First-principles data

When Zr2Pt2Se7Te (space group P3m1) (+1% uniaxial strain along [1-100]) is calculated with rVV10, the calculated band gap is 0.00 eV.
Measurements on ZrO2 (P42/nmc) find a band gap of 5.8 eV (tetragonal). We ran vdW-DF2 on t-zirconia and found that its calculated band gap is 3.99 eV.
When MgZnCdHgSe4 (space group I-4) is calculated with evGW0@r2SCAN, the calculated band gap is 1.94 eV.
When the indium gallium yttrium nitride InGaY4N6 (space group Cm) is calculated with AM05, the calculated band gap is 1.11 eV.
We ran GW (G₀W₀@r2SCAN) on YGaO2Se (space group P4mm) and found that its calculated band gap is 2.91 eV.
When AgCNSe (space group Pnnm) is calculated with evGW0@r2SCAN, the calculated band gap is 3.47 eV.
When B3P2Sb (space group Imm2) (at 4 gigapascals) is calculated with DFT-HSE06, the calculated band gap is 1.17 eV.
When Pb2Zn2S3Se (space group R3m) is calculated with DFT-r2SCAN, the calculated band gap is 0.85 eV.
We ran r2SCAN+rVV10+SOC on CrTe2 (chromium ditelluride) (space group P63/mmc) (remark: not the ground state; doubtful) and found that its calculated band gap is 0.43 eV.
We ran DFT-HSE06 on the barium lanthanum oxide Ba3La4O9 (space group R32) and found that its calculated band gap is 4.39 eV.
We ran PBEsol+DMFT on intermetallic La4RuAu (space group Cmmm) and found that its calculated band gap is 0.00 eV.
Experiment gives unstrained Sn (Fd-3m) a band gap of 0 eV (at an unstated temperature). When diamond cubic tin ((110)-plane biaxial strain: -0.5%) is calculated with DFT-HSE06, the calculated band gap is 0.00 eV.
We ran DFT-PBEsol on the silver aluminum fluoride AgAlF6 (space group R-3) (remark: doubtful: a missing or small moment may come from starting with too little spin, or none) and found that its calculated band gap is 0.00 eV.
When Ta2WZrC4 (space group Cmmm) is calculated with DFT-PBEsol, the calculated band gap is 0.00 eV.
When the scandium indium nitride Sc4InN5 (space group Immm) is calculated with DFT (LDA), the calculated band gap is 0.49 eV.
When CsK3AuCl3 (space group Pm-3m) (+1.5% biaxial strain in the (111) plane) is calculated with SCAN+rVV10, the calculated band gap is 4.29 eV.
When YTaO4 (C2/c) is measured, the optical gap is 5.0 eV (single crystal, absorption edge from Tauc plots of polarized transmittance). We ran DD-RSH-CAM on M-yttrium tantalate (space group C2/c) and found that its calculated band gap is 6.76 eV.
When Mg2CdZnSe4 (space group Cm) is calculated with DFT-PBEsol, the calculated band gap is 1.51 eV.
When the magnesium mercury zinc telluride Mg2HgZn2Te5 (space group R3m) is calculated with MN12-SX, the calculated band gap is 1.40 eV.
When In4PSb3 (space group R3m) is calculated with MS-PBEl, the calculated band gap is 0.00 eV.
We ran sX-LDA on PbSe2 (lead diselenide) (space group I4/mcm) (ε_[100] = +0.75%, uniaxial) and found that its calculated band gap is 0.00 eV.
We ran RS-DDH on POCl (space group P4/nmm) and found that its calculated band gap is 1.81 eV.
When BaSrFe2C6 (space group Fm-3m) is calculated with PBEsol+SOC, the calculated band gap is 0.00 eV.
We ran DFT (LDA) on intermetallic HfZrNi2 (space group Amm2) and found that its calculated band gap is 0.00 eV.